Simulation summary

crystal	space group	system	method	remark	calculated electronic band gap [eV]	observed
Mo<sub>2</sub>W<sub>2</sub>S<sub>7</sub>Te	P3m1	uniaxial [11-20] strain of -0.8%	HSE06+D3	-	1.0	-
AgF	-	nanosheet	LAK	-	0.6	-
LiNbO2	P63/mmc	-3% uniaxial strain along [1-100]	GGA-PBEsol	-	1.5	-
Sn<sub>9</sub>Ge<sub>3</sub>Si<sub>8</sub>	C2	-	B1WC	-	0.5	-
Cr<sub>2</sub>TiW<sub>2</sub>N<sub>5</sub>	P3m1	(0001)-plane biaxial strain: +2%	HSE06	doubtful	0.0	-
Pb<sub>2</sub>TeS	P4/mmm	-	r²SCAN	-	0.3	-
RbK5As2	P3m1	-	BEEF-vdW	-	0.0	-
InF3	R-3c	-3% biaxial strain in the (0001) plane	GGA-PBEsol	-	4.2	unstrained InF3 (R-3c): band gap = 8.2 eV
Y<sub>5</sub>AsSe<sub>4</sub>	Immm	-	HSE03	-	0.0	-
zinc-blende SiGe	F-43m	-	r²SCAN	-	0.8	Si0.5Ge0.5 (alloy, amorphous): optical gap = 1.43 eV (film, hydrogenated a-Si,Ge:H, about 50 at.% Ge, magnetron sputtered, Tauc plot)
Mo<sub>2</sub>O<sub>2</sub>ICl<sub>7</sub>	P1	(100)-plane biaxial strain: -1.5%	rev-vdW-DF2	-	0.6	-
PbSnO3	I4/mcm	-	HSE06	-	3.0	PbSnO3 (Fd-3m): band gap = 2.8 eV (powder, UV-vis diffuse reflectance)
TiW<sub>2</sub>Al<sub>5</sub>	P4/mmm	uniaxial [110] strain of -0.5%	r²SCAN	-	0.0	-
Rb<sub>2</sub>KNF<sub>6</sub>	Fm-3m	-	LDA	-	3.0	-
PuIr<sub>2</sub>Si<sub>2</sub>	P4/nmm	-	r²SCAN	not the ground state	0.0	-
VCo3Pd2	C2/m	-	GGA-PBEsol	doubtful	0.0	-
Ba2Ru3O8	C2/m	-	MGGAC	-	0.0	-
ZnCN<sub>2</sub>	R-3m	+2% axial strain along [1-100] at fixed cross-section	HSE06	-	3.3	unstrained ZnCN2 (I-42d): band gap = 4.32 eV (indirect gap)
InB<sub>3</sub>NP<sub>3</sub>	Pm	-	LDA	-	0.0	-
HgZn<sub>7</sub>S<sub>6</sub>Se<sub>2</sub>	P3m1	-	SCAN	-	1.4	-
Mg<sub>4</sub>Sn<sub>3</sub>GeAs<sub>8</sub>	P1	-	mBEEF	-	1.1	-
MnFe2PtNi4	P4/mmm	-	GGA-PBEsol	-	0.0	-
AgFeP	P4/nmm	at p = 1.5 GPa	WC	-	0.0	-
VFe<sub>5</sub>Al<sub>4</sub>	P4/mmm	-	PBEsol+DMFT	-	0.0	-
Ta<sub>5</sub>W<sub>3</sub>	P4/mmm	-2.4% axial strain along [001] at fixed cross-section	TASK	-	0.0	-
LaNiO3	Imma	-	HSE06	-	0.0	LaNiO3 (phase not stated): band gap = 0 eV (metallic, no gap)
C<sub>7</sub>H<sub>5</sub>BrO<sub>2</sub>	P2<sub>1</sub>	-	DD-r2SCANH	-	4.5	-
SiTe	C2	+1% uniaxial strain along [100], other dimensions held	HISS	-	1.0	unstrained SiTe (amorphous): optical gap = 1.24 eV (mobility edge to mobility edge transition, pump-probe reflectivity)
K<sub>2</sub>SnAs<sub>2</sub>	Ibam	-	DD-r2SCANH	-	2.0	-
PtTe	P6<sub>3</sub>/mmc	-	HSEsol	-	0.0	PtTe (orthorhombic): band gap = 0 eV (a metal, no gap)
Pb<sub>2</sub>TiO<sub>4</sub>	I4/mmm	fixed Ca<sub>2</sub>TiO<sub>4</sub> cell	HSE06	-	2.0	-
Al<sub>2</sub>Ga<sub>3</sub>N<sub>3</sub>As<sub>2</sub>	C2	+3% equibiaxial strain in (001), other strain components zero	r²SCAN	-	1.2	-